Calculated properties

According to PBE, GaAlNAs (space group P3m1) (+1% biaxial strain in the (0001) plane) has an electronic DOS in a window of about ±0.4 eV centered on the Fermi energy of 0.102 states/eV per atom, a strain-induced change in total energy of 1.749 meV atom⁻¹ and an average in-plane normal stress (+ tensile, − compressive) of 1.664 GPa.

According to rigid-ion Morse (force field), Zr3GeO8 (space group Immm, No. 71) has a lowest zone-centre optic mode frequency (negative when imaginary) of 132.0 1/cm.

At the PBE level, β-NaFeO2-type ZnGeN2 (under biaxial strain of +2.4% in the (010) plane) shows a lattice parameter along the a axis of 5.643 Å, a b of 6.404 Å, a lattice parameter c of 5.375 Å, a theoretical density of 5.677 g/cm3, an avg. NN distance r_NN of 1.933 Å and a shortest center-to-vertex distance in the N coordination polyhedron of 1.885 Å. When ZnGeN2 (Pna21) is measured, a = 5.467, b = 6.446, c = 5.191 Å (powder XRD, on the paper's own axes).

At the LDA level, trigonal Se (space group P3121) (-1% uniaxial strain along [11-20]) (remark: doubtful: it relaxed to a cell whose proportions differ from the given one's by over 8%) shows a hole effective mass (harmonic mean over directions) of 0.171 m₀, a strain-induced change in total energy of 0.309 meV atom⁻¹ and a uniaxial normal stress (compression negative) of -0.358 GPa. When unstrained Se (trigonal, P3121) is measured, the hole mass is 1.4 m_e (density-of-states).

According to HSE06, cubic perovskite CsCdF3 has a computed smallest direct gap of 6.774 eV.

At the HSE06 level, a 2D sheet of ZnH2O2 shows a computed smallest direct gap of 3.792 eV.

At the HSE06@PBE level, CaCO3 (space group Ama2) (at 5 GPa) shows a computed E_gap of 6.5 eV.

At the PBE level, TiNbGe4 (space group Amm2, No. 38) shows a theoretical density of 7.171 g/cm3, an avg. NN distance r_NN of 2.652 Å, a lattice parameter along the a axis of 3.748 Å, a b of 3.708 Å, a lattice parameter c of 14.37 Å and an average first-shell bond length around the Ge site of 2.717 Å.

According to WC, Cs2Tl2Br3F3 (space group R3m, No. 160) has a hole effective mass (harmonic mean over directions) of 1.322 m₀.

At the PBEsol level, Ti2PbC (space group P63/mmc, No. 194) (under biaxial strain of +0.75% in the (0001) plane) shows an ε_zz (z normal to the (0001) plane) of -0.386 %.

According to MACE-MPA-0 (machine-learned potential), V2MnCoP2 (space group R3m, No. 160) (remark: without LO-TO splitting) has a top zone-centre optical mode of 342 1/cm.

According to PBE+U, ZrV6Pb2O18 (space group P1, No. 1) has a heat of formation of -2.3 eV/atom.

According to PBE0, In4P3As (space group P3m1) has a computed E_gap of 1.7 eV.

According to PBEsol, tetragonal NbRu (uniaxial [110] strain of +1%) (remark: without LO-TO splitting) has a top zone-centre optical mode of 160 1/cm.

At the PBEsol level, CdZnS2 (space group R3m, No. 160) (-1.5% (10-10) biaxial strain, out-of-plane dimension fixed) (remark: without LO-TO splitting) shows a top zone-centre optical mode of 340 1/cm.

At the PET-OMAD-S (machine-learned potential) level, GeSi2 (space group Imm2) (at 2 GPa) shows a lowest zone-centre optic mode frequency (negative when imaginary) of 93.23 1/cm.

According to RPBE, Al2PAs (space group P3m1) (+3% uniaxial strain along [0001]) has an atomic volume of 23 A^3/atom.

According to PET-OMAD-S (machine-learned potential), Sc3BTl (space group Pm-3m, No. 221) has a G_H of 49.04 GPa, a Young's modulus (Voigt–Reuss–Hill average) of 120.6 GPa, a C11 of 160.3 GPa, a C12 of 31.17 GPa, a C44 of 40.74 GPa and a VRH Poisson's ratio of 0.229.

At the LDA level, Ti4CN3 (space group R-3m, No. 166) (+1.5% (0001) biaxial strain, out-of-plane dimension fixed) shows an electronic DOS in a window of about ±0.2 eV centered on the Fermi energy of 0.377 states/eV per atom.

At the EAM (force field) level, CoTi2Al (space group R3m) (remark: doubtful: it relaxed to a cell whose proportions differ from the given one's by over 8%) shows a lowest zone-centre optic mode frequency (negative when imaginary) of 77.17 1/cm.

At the PBE level, WVO4 (space group I-4m2, No. 119) (at p = 5 GPa) shows an electronic DOS in a window of about ±0.2 eV centered on the Fermi energy of 0.325 states/eV per atom.

At the PBEsol level, GaAl (space group R-3m, No. 166) (under biaxial strain of -2% in the (0001) plane) shows an electronic DOS in a window of about ±0.2 eV centered on the Fermi energy of 0.396 states/eV per atom.

According to PBEsol, wurtzite CdSe (space group P63mc, No. 186) (remark: without LO-TO splitting) has a top zone-centre optical mode of 185 1/cm.

At the TPSS level, In3NPAs (space group Cm) (+1.6% uniaxial strain along [001]) shows a strain-induced change in total energy of 0.813 meV atom⁻¹ and a uniaxial normal stress (compression negative) of 0.819 GPa.

At the RPBE level, HfWO5 (space group Pmn21) shows an electron effective mass of 0.76 m₀.

According to PBE, CuGaSi (space group P4/nmm, No. 129) (under biaxial strain of -1.5% in the (001) plane) has an atomic volume of 16 A^3/atom.

At the PBEsol level, BiFeO3 (space group R3m) shows a lattice parameter along the a axis of 5.424 Å, a lattice parameter c of 6.871 Å, a theoretical density of 8.901 g/cm3 and an avg. NN distance r_NN of 1.988 Å. In experiments on BiFeO3 (rhombohedral R3c), the density is 8.33 g/cm³ (powder, X-ray density, XRD Rietveld).

According to PET-OMAD-S (machine-learned potential), PtZnAl4 (space group I422, No. 97) has an atomic volume of 16 A^3/atom.

At the revPBE level, beta-MnO2 (space group P42/mnm) (+2% uniaxial strain along [001]) shows an electronic DOS in a window of about ±0.2 eV centered on the Fermi energy of 0.138 states/eV per atom and a maximum local spin moment of 2.513 Bohr magnetons. As measured, unstrained MnO2 (rutile, P42/mnm) has an ordered moment of 2.34 μB (for Mn, neutron scattering).

At the PBE level, Sr2RuNbO6 (space group P4/mmm, No. 123) (-4.5% (001) biaxial strain, out-of-plane dimension fixed) (remark: doubtful) shows an electronic DOS in a window of about ±0.2 eV centered on the Fermi energy of 0.342 states/eV per atom, a degree of spin polarisation around E_F of -4.23 %, a maximum local spin moment of 0.409 Bohr magnetons and a strain-induced change in total energy of 83.02 meV atom⁻¹.

According to GW (G₀W₀@PBE), ZnO (space group F-43m) has a computed E_gap of 1.7 eV. When ZnO (F-43m) is measured, the band gap is 3.27 eV (zinc blende).

According to PET-OMat-S (machine-learned potential), B2NAs (space group P3m1, No. 156) has a C44 of 107.0 GPa.